{"formula": "Pt", "xc": "LDA", "elastic constant C44 [GPa]": 99.35, "Poisson's ratio (Hill average)": 0.387, "longitudinal speed of sound in a polycrystal [km/s]": 4.374, "transverse speed of sound in a polycrystal [km/s]": 1.880, "elastic Debye temperature [K]": 258.4, "experiment": "C44 = 76.5 GPa (fcc), Poisson's ratio = 0.39 (298 K, annealed), longitudinal speed of sound = 3.96 km/s (298 K), transverse speed of sound = 1730 m/s (293 K), Debye temperature = 229 K (calorimetric, low-temperature limit)"}
{"formula": "hexagonal NiPdGe", "sg": "P-62m", "xc": "SevenNet-l3i5 (machine-learned potential)", "elastic constant C44 [GPa]": 47.78}
{"formula": "hexagonal InCuGa2O4", "sg": "P-6m2", "xc": "MACE-MPA-0 (machine-learned potential)", "elastic constant C44 [GPa]": 31.12, "Poisson's ratio (Hill average)": 0.309, "longitudinal speed of sound in a polycrystal [km/s]": 5.604, "transverse speed of sound in a polycrystal [km/s]": 2.948, "elastic Debye temperature [K]": 423.7}
{"formula": "tetragonal ZrTaCN", "sg": "P4/mmm", "xc": "MACE-MPA-0 (machine-learned potential)", "elastic constant C44 [GPa]": 146.3, "Poisson's ratio (Hill average)": 0.274, "longitudinal speed of sound in a polycrystal [km/s]": 7.177, "transverse speed of sound in a polycrystal [km/s]": 4.004, "elastic Debye temperature [K]": 585.9}